First-principles data

At the BLYP level, a (111) slab of cuprite-type Ag2O (film thickness 10.9 Å) shows a theoretical band-gap energy of 0.48 eV. As measured, bulk Ag2O (Pn-3m) has a band gap of 1.4 eV.
At the HSE level, a (11-20) slab of rhombohedral ordered CdSe0.2Te0.8 (R3m, rhombohedral) (film thickness 9.2 Å) shows a theoretical band-gap energy of 2.09 eV. When bulk CdSe0.2Te0.8 (alloy, F-43m) is measured, the band gap is 1.43 eV (photoluminescence).
At the PBE0@PBE level, a (010) slab of orthorhombic GeSi5 (Imm2, orthorhombic) (17.4 Å film with H-terminated surfaces) shows a theoretical band-gap energy of 2.03 eV.
According to vdW-DF-cx, a (100) slab of tetragonal BaLi2GeS4 (I-42m, tetragonal) (film thickness 16.7 Å) has a theoretical band-gap energy of 2.18 eV. Experimentally, bulk BaLi2GeS4 (I-42m) has a band gap of 3.66 eV (powder).
At the HSEsol level, a (0001) slab of β-Sn3N4 (film thickness 3.5 Å) shows a theoretical band-gap energy of 2.13 eV. Experiment gives bulk Sn3N4 (γ, spinel, Fd-3m) a band gap of 1.55 eV.
According to GGA-PBE, orthorhombic NaLaSn2O6 (Amm2, orthorhombic) has a theoretical band-gap energy of 1.33 eV.
According to r²SCAN, a (101) slab of tetragonal Cu2TlS2 (I4/mmm, tetragonal) (film thickness 10.7 Å) has a theoretical band-gap energy of 0.00 eV.
According to r²SCAN+D4, monoclinic BiSbTe3 (Cm, monoclinic) has a theoretical band-gap energy of 0.25 eV.